TaW2N3 (space group P3m1), O substituting for N (site 3 of 6), 1 in 24 | GGA-PBEsol | density of states within about 0.4 eV of the Fermi level 0.614 states/eV per atom
monoclinic FePd4Co2Pt2 (space group C2/m, No. 12) | MACE-MPA-0 (machine-learned potential) | volume 14 Å³ per atom
monoclinic Zn2PN3 (space group Cm, No. 8) | HSEsol | calculated widest gap near the Fermi level 4.131 eV | calculated gap between filled and empty levels 4.131 eV; vs lab value: Zn2PN3 (Cmc21): band gap 3.7 eV (powder, diffuse reflectance)
monoclinic ZnIn5Te8 (space group C2, No. 5) | HSE | density of states within about 0.4 eV of the Fermi level 0.364 states/eV per atom
trigonal Sr3TiFe2O9 (space group P-3m1, No. 164), ruthenium substituting for iron (RuFe), on 1 of 6 sublattice sites | r²SCAN (remark: doubtful) | substitution energy 0.6 eV
In3P2Sb (space group Cmc21), (110) surface, 12.7 Å film | r²SCAN | ionization energy 5.2 eV
rhombohedral CuPt3Co4O8 (space group R-3m, No. 166) | PET-OMAD-S (machine-learned potential) | bulk modulus 241 GPa
TiNiSi-type MnCoGe, (010) facet, 5.6-Å-thick slab | HSE | work function 4.4 eV
IrGe4 (space group Ccce), (001) surface, 11.4 Å film | r2SCAN+SOC | work function 4.5 eV
cubic ordered Ba0.5Sr0.5Al2 (space group F-43m, No. 216), neutral barium monovacancy (VBa), 24-atom supercell | r²SCAN | mean outward shift of the defect site's first shell of neighbours -0.060 Å | largest shift of a host atom 0.173 Å
monoclinic Pt2Ni6Ge3Si5 (space group Pm, No. 6), neutral silicon monovacancy (VSi) (site 4 of 5), 32-atom supercell | DFT-LDA | density of states within about 0.4 eV of the Fermi level 0.331 states/eV per atom
tetragonal YZr4Ru5 (space group P4/mmm, No. 123), (110) facet, 9.2-Å-thick slab | HSE | work function 4.1 eV